DFT results

According to r2SCAN+rVV10, monoclinic zirconium trisulphide in P2₁/m has a calculated band gap of 1.44 eV. Experiment gives ZrS3 (P21/m) an optical gap of 2.2 eV (ZrSe3 type, optical absorption).
According to HSE, triclinic Al6 O12 Te1 in P1̄ has a calculated band gap of 4.40 eV.
At the HSE level, cubic Hf1 Ni1 Si1 in F4̄3m shows a calculated band gap of 0.89 eV.
According to HSE, CaDyTiTaO4N2 in Pc (remark: 4f levels left out) has a calculated band gap of 2.77 eV.
At the r2SCANh level, tetragonal Cd1 K2 Si2 Ti1 in P4̄m2 shows a calculated band gap of 0.86 eV.
At the HSE level, rhombohedral Al1 B2 Lu3 O12 Te1 in R3 shows a calculated band gap of 5.71 eV.
According to HSE, orthorhombic Pt1 Sn1 Te1 in Pca2₁ has a calculated band gap of 0.19 eV.
According to HSE, Ca3Ga4O9 in Cmm2 has a calculated band gap of 4.43 eV.
At the HSE level, Zn(OH)2 in P212121 shows a calculated band gap of 4.91 eV.
According to HSE, monoclinic In3 Ir5 S12 in Cc has a calculated band gap of 1.42 eV.
At the HSE level, orthorhombic Cu2 Li1 O4 V1 in Pmn2₁ shows a calculated band gap of 2.71 eV.
At the r2SCANh level, monoclinic Ge2 O6 W1 in Cc shows a calculated band gap of 1.44 eV.
At the HSE level, Ca3Sc4O8 in R-3m shows a calculated band gap of 0.00 eV.
According to r²SCAN, hexagonal Al2 Re1 in P6₂22 has a calculated band gap of 0.00 eV.
At the HSE06+D3 level, orthorhombic Mo1 S2 Se2 W1 in Pmma shows a calculated band gap of 1.11 eV. Experiment gives Mo1 S2 Se2 W1 (alloy, P63/mmc) an optical gap of 1.74 eV (nanostructure, UV-Vis absorbance).
At the HSE level, monoclinic Mg1 Sb2 in P2₁/c shows a calculated band gap of 1.12 eV.
At the HSE level, trigonal As1 I1 Mg1 Zn1 in P3̄m1 shows a calculated band gap of 1.56 eV.
According to r²SCAN, LaTmSc2O6 in Pmc21 (remark: 4f levels left out) has a calculated band gap of 4.77 eV.
At the r2SCAN+U level, rhombohedral B2 Ni1 O6 Ti1 in R3̄ shows a calculated band gap of 3.03 eV.
At the r²SCAN level, tetragonal Dy2 Ni2 Sn1 in P4/mbm (remark: 4f levels left out) shows a calculated band gap of 0.00 eV.
At the HSE level, orthorhombic B6 Hf1 Lu1 V1 in Pbam shows a calculated band gap of 0.00 eV.
According to r²SCAN, monoclinic Ag1 Ba4 Ca2 Hf8 La1 O24 in Pm has a calculated band gap of 4.33 eV.
According to HSE, monoclinic O6 Pt2 Sn1 in C2/m has a calculated band gap of 2.39 eV.
At the r2SCAN+rVV10 level, tetragonal Bi1 S4 Tl1 in P4/mcc (treated as non-magnetic) shows a calculated band gap of 0.00 eV.